Simulation summary

| Compound | Space group | Case | expt. | Functional | Remark | Result |
|---|---|---|---|---|---|---|
| zinc-blende MgSe | F-43m | - | band gap 4.0 eV (zincblende) | DFT-LDA | - | theoretical smallest valence-to-conduction band gap at the same k-point 2.545 eV |
| ZrS2 | - | two-dimensional structure | - | HSE06@PBE | - | theoretical smallest valence-to-conduction band gap at the same k-point 2.901 eV |
| R-phase BiFeO3 | - | +5.4% shear strain between [1-100] and [11-20] | BiFeO3 (R3c): ordered moment 3.9 μB (for Fe, give or take 0.2, including the spin that spreads onto neighbouring oxygen, at 5 K, by inelastic neutron scattering, on a single crystal) | HSE06 hybrid DFT | - | theoretical smallest valence-to-conduction band gap at the same k-point 3.541 eV; largest local magnetic moment (spin contribution) 4.061 Bohr magnetons; strain energy 6.344 meV/atom; shear stress component 2.965 GPa |
| ZrTiSnS6 | R3, rhombohedral | - | - | DFT-LDA | - | theoretical smallest valence-to-conduction band gap at the same k-point 0.769 eV |
| ZnSiP2 | Aem2, orthorhombic | - | ZnSiP2 (I-42d): smallest direct gap 2.96 eV (300 K, electroreflectance) | DFT (PBEsol) | doubtful: the gap is so narrow that the bands may be crossed or inverted | theoretical smallest valence-to-conduction band gap at the same k-point 0.222 eV |
| AlB2N2P | P3m1, trigonal | at 2 GPa | - | WC | - | theoretical smallest valence-to-conduction band gap at the same k-point 0.944 eV |
| AuTaBr6 | R-3 | - | - | DFT (PBEsol) | - | theoretical smallest valence-to-conduction band gap at the same k-point 0.812 eV |
| KFeAlH6 | P312, trigonal | on the lattice of KOsAlH6 | - | HSEsol | - | theoretical smallest valence-to-conduction band gap at the same k-point 3.312 eV |
| CsHg2GaTe4 | I222, orthorhombic | on the lattice of CsHg2InTe4 | - | HSE06 hybrid DFT | - | theoretical smallest valence-to-conduction band gap at the same k-point 2.114 eV |
| Sn2S3Se | P-1 | -1.2% biaxial strain in the (001) plane | - | rev-vdW-DF2 | - | theoretical smallest valence-to-conduction band gap at the same k-point 0.594 eV |
| S | P3221, trigonal | +1.5% biaxial strain in the (11-20) plane | - | TASK | - | theoretical smallest valence-to-conduction band gap at the same k-point 2.924 eV |
| PbBiSbTe4 | P21/m, monoclinic | - | - | DFT-LDA | - | theoretical smallest valence-to-conduction band gap at the same k-point 0.381 eV |
| Ag2CdSiSe3Te | Cm | at 1.5 GPa | - | DFT (PBEsol) | - | theoretical smallest valence-to-conduction band gap at the same k-point 0.311 eV |
| LiBaOH | P4/nmm, tetragonal | - | - | DFT-LDA | - | theoretical smallest valence-to-conduction band gap at the same k-point 2.011 eV |
| Gd2S3-type Y2O3 | Pnma, orthorhombic | at 7.5 GPa | Y2O3 (Ia-3) at ambient pressure: band gap 5.6 eV (approximate) | r2SCAN meta-GGA | - | theoretical smallest valence-to-conduction band gap at the same k-point 3.216 eV |
| Hf3TiS2Se6 | C2/m, monoclinic | - | - | r2SCAN+D3(BJ) | - | theoretical smallest valence-to-conduction band gap at the same k-point 0.344 eV |
| HgZn5Se2Te4 | P3m1 | - | - | r2SCAN meta-GGA | - | theoretical smallest valence-to-conduction band gap at the same k-point 0.339 eV |
| PbHg2S2Se | C2, monoclinic | on the lattice of CdHg2S2Se | - | HSE06 hybrid DFT | - | theoretical smallest valence-to-conduction band gap at the same k-point 1.855 eV |
| Rb3NbCO8 | Cm, monoclinic | - | - | mTASK | - | theoretical smallest valence-to-conduction band gap at the same k-point 5.191 eV |
| K2PbZn2S4 | C2/m, monoclinic | - | - | HSE06 hybrid DFT | - | theoretical smallest valence-to-conduction band gap at the same k-point 2.561 eV |
| AgF2H | R-3m, rhombohedral | at 8 GPa | - | HSE06 hybrid DFT | - | theoretical smallest valence-to-conduction band gap at the same k-point 3.807 eV |
| W2MoSe6 | P-6m2, hexagonal | - | - | HSE06+D3 | - | theoretical smallest valence-to-conduction band gap at the same k-point 1.782 eV |
| tetragonal SrTiO3 | I4/mcm | +1.5% biaxial strain in the (110) plane, other dimensions held | unstrained SrTiO3 (perovskite, I4/mcm): band gap 3.26 eV (single crystal, 3 K, optical absorption) | HSE06 hybrid DFT | - | theoretical smallest valence-to-conduction band gap at the same k-point 3.260 eV; strain energy 6.557 meV/atom; average in-plane stress (tensile positive) 6.379 GPa |
| Pb3GeO8 | P2 | -3% biaxial strain in the (001) plane | - | LAK | doubtful: the gap is so narrow that the bands may be crossed or inverted | theoretical smallest valence-to-conduction band gap at the same k-point 0.043 eV |
| orthorhombic FeSi2 | - | -3% biaxial strain in the (100) plane | unstrained FeSi2 (Cmce): smallest direct gap 0.83 eV | DFT (PBEsol) | - | theoretical smallest valence-to-conduction band gap at the same k-point 0.719 eV |
| BaZnBiH | P3m1, trigonal | - | - | HSEsol | - | theoretical smallest valence-to-conduction band gap at the same k-point 1.061 eV |
| CdGaAlSe2TeS | P1, triclinic | - | - | GW (G0W0@r2SCAN) | - | theoretical smallest valence-to-conduction band gap at the same k-point 2.722 eV |
| Ca4HgPb2 | R-3m | - | - | HSE06 hybrid DFT | doubtful: the gap is so narrow that the bands may be crossed or inverted | theoretical smallest valence-to-conduction band gap at the same k-point 0.432 eV |
| Ge | P43212 | - | - | GFN1-xTB (tight binding) | - | theoretical smallest valence-to-conduction band gap at the same k-point 0.537 eV |
| AgAlO2 | P63/mmc | +2.25% shear strain between [0001] and [11-20] | - | HSE06 hybrid DFT | - | theoretical smallest valence-to-conduction band gap at the same k-point 4.206 eV; strain energy 0.322 meV/atom; shear stress component 0.377 GPa |
| Cd4S3Se | Pm, monoclinic | +4.5% shear strain between [100] and [001] | - | HSE06 hybrid DFT | - | theoretical smallest valence-to-conduction band gap at the same k-point 1.904 eV; directionally averaged hole effective mass (harmonic mean) 0.469 m₀; strain energy 2.594 meV/atom; shear stress component 0.694 GPa |
| Pb4ZnSe5 | R-3m, rhombohedral | - | - | HSE06 hybrid DFT | - | theoretical smallest valence-to-conduction band gap at the same k-point 0.654 eV |